DFT results

## Rh4ZrHfMg2 in No. 123
PET-MAD-S 1.6 (machine-learned potential) results
G_Hill: 69.90 GPa
Hill Young's modulus E_H: 182.7 GPa
elastic tensor component C11: 255.0 GPa
elastic tensor component C12: 98.54 GPa
elastic tensor component C13: 119.3 GPa
elastic tensor component C33: 236.2 GPa

## 4H-SiC, biaxially strained by -1.5% in the (10-10) plane
PET-OMAD-S (machine-learned potential) results
atomic volume: 10.1 Å³/atom
experiment: unstrained SiC (R3m): volume 10.36 Å³/atom (diffraction)

## NiSi2 in No. 225
revTPSS results
formation energy from the elements: -0.43 eV atom⁻¹
experiment: formation enthalpy -87.7 kJ/mol (thermochemical value of Oelsen and Samson-Himmelstjerna)

## TiRaO3 in No. 221
DFT-r2SCAN results
remark: doubtful: two programs disagree under PBEsol
formation energy from the elements: -3.27 eV atom⁻¹

## AgAu3 in No. 25, under 3 GPa pressure
DFT-HSE06 results
minimum optical phonon frequency ω_min at the Γ point (imaginary modes negative): 49.04 cm⁻¹

## ZnMg2O3 in No. 71, shear strain of +3.6% between the [010] and [100] directions
rigid-ion Morse (force field) results
E_strain: 4.203 meV per atom
shearing stress (τ): 3.995 GPa

## Zn4OS3 in Pmn21
DFT-PBEsol results
minimum optical phonon frequency ω_min at the Γ point (imaginary modes negative): 71.37 cm⁻¹
⟨ε_∞⟩: 5.955
polarization-averaged long-wavelength refractive index: 2.440

## CuAuZr2 in No. 65
DFT-r2SCAN results
density: 9.950 g/cc
avg. NN distance r_NN: 2.876 angstrom
lattice parameter a: 5.752 angstrom
lattice parameter b: 7.892 angstrom
c lattice constant: 3.257 angstrom
average distance from the Cu site to its 12 nearest neighbors: 2.979 angstrom